{"compound": "cubic molybdenum", "space_group": "Im-3m, #229", "system": "(5 0 1) slab, stepped surface with (100) terraces, unreconstructed", "observed": "Mo (Im-3m): work function = 4.6 eV (approximate value)", "method": "DFT (PBEsol)", "remark": "not checked against measurements", "workfunction [eV]": 3.93}
{"compound": "tetragonal titanium trialuminide", "space_group": "I4/mmm, #139", "system": "(1 0 1) slab, outer planes as cut: Al/Al/Al/Ti at depths of 0.0/0.9/1.8/2.6 Å, axes: 3.8 × 3.8 × 8.6 Å", "method": "RPBE//rev-vdW-DF2", "remark": "not checked against measurements", "workfunction [eV]": 4.47}
{"compound": "cubic AlMo3", "space_group": "Pm-3n, #223", "system": "(1 1 0) slab, outer planes as cut: Mo2/Al2/Mo2/Mo2 at depths of 0.0/0.9/1.8/2.6 Å", "method": "optB88-vdW//rev-vdW-DF2", "remark": "not checked against measurements", "workfunction [eV]": 4.12}
{"compound": "orthorhombic iridium monosilicide", "space_group": "Pnma, #62", "system": "(1 0 1) slab, outer planes as cut: Ir2/Ir2/Si/Si at depths of 0.0/1.7/1.9/2.5 Å, axes: 5.6 × 3.3 × 6.3 Å", "observed": "IrSi (Pnma): work function = 5.08 eV (photoemission in UHV)", "method": "rev-vdW-DF2", "remark": "not checked against measurements", "workfunction [eV]": 5.10}
{"compound": "hexagonal palladium silicide", "space_group": "P-62m, #189", "system": "(10-11) slab, outer planes as cut: Pd/Pd/Pd/Pd at depths of 0.0/0.5/0.8/1.1 Å", "observed": "Pd2Si (P-62m): work function = 5.1 eV (approximate mid-value of reported values)", "method": "rev-vdW-DF2", "remark": "not checked against measurements", "workfunction [eV]": 4.77}
{"compound": "orthorhombic hafnium monosilicide", "space_group": "Pnma, #62", "system": "(1 0 0) slab, outer planes as cut: Si/Si/Hf/Hf at depths of 0.0/0.6/1.5/2.5 Å, axes: 6.9 × 3.8 × 5.2 Å", "method": "optB88-vdW//rev-vdW-DF2", "remark": "not checked against measurements", "workfunction [eV]": 5.09}
{"compound": "CoSi2", "space_group": "Fm-3m", "system": "(210) surface, outer planes as cut: Si2/Co/Si2/Co at depths of 0.0/0.6/1.2/1.8 Å", "observed": "CoSi2 (Fm-3m): work function = 4.4 eV", "method": "rev-vdW-DF2", "remark": "not checked against measurements", "workfunction [eV]": 5.10}
{"compound": "hexagonal vanadium disilicide", "space_group": "P6_222, #180", "system": "(10-12) slab, outer planes as cut: VSi/V/VSi/Si at depths of 0.0/0.4/0.8/1.2 Å", "observed": "VSi2 (P6422): work function = 4.63 eV (photoemission in ultrahigh vacuum)", "method": "RPBE//rev-vdW-DF2", "remark": "not checked against measurements", "workfunction [eV]": 3.87}
{"compound": "cubic ruthenium aluminide", "space_group": "Pm-3m, #221", "system": "(3 0 1) slab, unreconstructed, vicinal to Al-ended (100), lowest-energy edge termination in PBEsol at midway chemical potentials, whose least coordinated atom is Al with 6 neighbours, with 0.5 more Al atoms per period than the crystal and its terraces would have", "method": "LDA on rescaled PBEsol geometries", "remark": "not checked against measurements", "workfunction [eV]": 3.92}
{"compound": "monoclinic AlCu", "space_group": "C2/m, #12", "system": "(1 1 1) slab, outer planes as cut: Al2/Cu2/Al2/Cu at depths of 0.0/0.4/0.7/1.5 Å, axes: 12.1 × 4.1 × 6.9 Å", "method": "r2SCAN+rVV10//rev-vdW-DF2", "remark": "not checked against measurements", "workfunction [eV]": 4.36}
{"compound": "hexagonal Al5W", "space_group": "P6_322, #182", "system": "(10-10) slab, outer planes as cut: Al4/Al3W/Al3W/Al4 at depths of 0.0/1.4/2.8/4.2 Å", "method": "optB88-vdW//rev-vdW-DF2", "remark": "not checked against measurements", "workfunction [eV]": 3.96}
{"compound": "Pb-substituted Rh(111) with 25% Pb in the first atomic layer", "method": "DFT (PBEsol)", "remark": "the added element's arrangement is assumed", "workfunction [eV]": 4.43}
{"compound": "orthorhombic scandium monosilicide", "space_group": "Cmcm, #63", "system": "(1 1 0) slab, outer planes as cut: Sc/Sc/Si/Si at depths of 0.0/1.0/2.1/2.7 Å, axes: 4.0 × 9.9 × 3.7 Å", "method": "optB88-vdW//rev-vdW-DF2", "remark": "not checked against measurements", "workfunction [eV]": 3.61}
{"compound": "bare NiSi(010), in the setting Pnma, whose b is the shortest axis", "method": "RPBE", "remark": "the thin slab distorts; the surface is metastable, as it has a lower form", "workfunction [eV]": 4.65}
{"compound": "tetragonal vanadium trialuminide", "space_group": "I4/mmm, #139", "system": "(2 1 3) slab, outer planes as cut: V/Al/Al/Al at depths of 0.0/0.4/0.7/1.1 Å, axes: 3.8 × 3.8 × 8.3 Å", "method": "rev-vdW-DF2", "remark": "not checked against measurements", "workfunction [eV]": 4.22}
{"compound": "orthorhombic Rh2Si", "space_group": "Pnma, #62", "system": "(1 1 1) slab, outer planes as cut: Si/Rh/Rh/Rh at depths of 0.0/0.6/0.8/1.0 Å, axes: 5.5 × 3.9 × 7.4 Å", "method": "RPBE//rev-vdW-DF2", "remark": "not checked against measurements", "workfunction [eV]": 4.61}
{"compound": "cubic zirconium carbide", "space_group": "Fm-3m, #225", "system": "(1 1 1) slab, 16.3 Å slab model cleaved between layers separated by 1.36 Å to expose zirconium and carbon on opposite faces, atomic positions optimized in the 1×1 cell", "method": "r2SCAN meta-GGA", "remark": "may depend on the slab's thickness; r2SCAN probably overstates the clean faces' magnetism", "workfunction (on the side cut with Zr outermost) [eV]": 3.67, "workfunction (on the side cut with C outermost) [eV]": 3.78}
{"compound": "cubic niobium", "space_group": "Im-3m, #229", "system": "(1 1 0) slab, 16.4 Å slab model cut between planes separated by 2.34 Å, atomic positions optimized in a (1×1) cell", "observed": "work function = 4.63 eV ((110) face)", "method": "r2SCAN meta-GGA", "workfunction [eV]": 4.58}
{"compound": "cubic aluminum", "space_group": "Fm-3m, #225", "system": "(5 5 7) slab, stepped surface with (111) terraces, unreconstructed", "observed": "Al (Fm-3m): work function = 4.28 eV (clean metal electrode)", "method": "LDA on rescaled PBEsol geometries", "remark": "not checked against measurements", "workfunction [eV]": 4.27}
{"compound": "tetragonal tungsten disilicide", "space_group": "I4/mmm, #139", "system": "(2 1 1) slab, outer planes as cut: Si/Si/W/Si at depths of 0.0/0.5/0.9/1.4 Å, axes: 3.2 × 3.2 × 7.9 Å", "observed": "WSi2 (I4/mmm): work function = 4.62 eV", "method": "rev-vdW-DF2", "remark": "not checked against measurements", "workfunction [eV]": 5.21}
{"compound": "orthorhombic zirconium disilicide", "space_group": "Cmcm, #63", "system": "(0 2 1) slab, outer planes as cut: Si/Si/Zr/Zr at depths of 0.0/0.4/1.0/1.3 Å, axes: 3.7 × 14.8 × 3.7 Å", "observed": "ZrSi2 (Cmcm): work function = 3.95 eV", "method": "rev-vdW-DF2", "remark": "not checked against measurements", "workfunction [eV]": 4.91}
{"compound": "Al-substituted Cu(100) with 25% Al in the first atomic layer", "method": "DFT (PBEsol)", "remark": "the added element's arrangement is assumed", "workfunction [eV]": 4.62}
{"compound": "orthorhombic rhodium silicide", "space_group": "Pnma, #62", "system": "(1 0 0) slab, outer planes as cut: Si/Rh2/Si/Si at depths of 0.0/1.0/2.1/2.8 Å, axes: 5.6 × 3.1 × 6.4 Å", "method": "optB88-vdW//rev-vdW-DF2", "remark": "not checked against measurements", "workfunction [eV]": 5.02}
{"compound": "cubic iridium", "space_group": "Fm-3m, #225", "system": "(5 5 7) slab, stepped surface with (111) terraces, unreconstructed", "observed": "Ir (fcc, Fm-3m): work function = 5.27 eV (298 K)", "method": "r2SCAN+rVV10 on rescaled PBEsol geometries", "remark": "not checked against measurements", "workfunction [eV]": 5.49}